First-principles data

crystal, symmetry, system, functional, remark, result, experiment
ZnSnAsSb, I212121, -, HSE06, -, calculated direct band gap 0.256 eV, -
ordered Rb0.5K1.5NaSb, P3m1, -, r²SCAN+SOC, -, calculated direct band gap 0.660 eV, -
Y3GaO6, Cmc21, -, r2SCAN, -, calculated direct band gap 4.551 eV, "band gap = 5.49 eV (powder, UV-visible absorption)"
AuRhO2, R-3m, -, optB88-vdW, -, calculated direct band gap 0.954 eV, -
tungsten(IV) telluride (WTe2), P-6m2, -, HSE06, -, calculated direct band gap 1.389 eV, -
ordered Cd0.25Zn0.75Se0.5Te0.5, P3m1, -, M06-SX, -, calculated direct band gap 0.934 eV, -
Cu4SnSiS6, Cm, -1.2% biaxial strain in the (001) plane, DD-PBE0, -, calculated direct band gap 1.232 eV, "unstrained Cu2Sn0.5Si0.5S3 (alloy, Cc): band gap = 1.4 eV"
HfSn2S2Se4, P3m1, -, HSE06, -, calculated direct band gap 1.761 eV, -
Fr2MgH4, I4/mmm, -, DD-r²SCANH, -, calculated direct band gap 5.132 eV, -
trilithium vanadate (Li3VO4), P-43m, -, DSH, -, calculated direct band gap 7.663 eV, "Li3VO4 (Pmn21): optical gap = 3.87 eV (single crystal, UV-visible transmission edge)"
SnSi2O6, Ima2, -, HISS, -, calculated direct band gap 6.532 eV, -
NaAg2ScCl6, R-3, +2% [1-100] uniaxial strain, DD-r²SCANH, -, calculated direct band gap 6.160 eV, -
PtCl3I, C2/m, +2.4% (001) biaxial strain, HSE06+D3(BJ), -, calculated direct band gap 1.254 eV, -
Cd5SeTe4, R3m, -1% biaxial strain in the (0001) plane, r²SCAN0, -, calculated direct band gap 2.106 eV; strain energy 1.660 meV/atom; mean in-plane stress (negative in compression) -0.802 GPa, "unstrained Cd5SeTe4 (alloy, F-43m): band gap = 1.43 eV (photoluminescence)"
ordered In0.25Al0.75Sb0.5P0.5, P3m1, +0.5% [1-100] uniaxial strain, LDA, doubtful: the gap is so narrow that the bands may be crossed or inverted, calculated direct band gap 0.042 eV, -
RbGeH3, R3m, -, DD-r²SCANH, -, calculated direct band gap 3.162 eV, -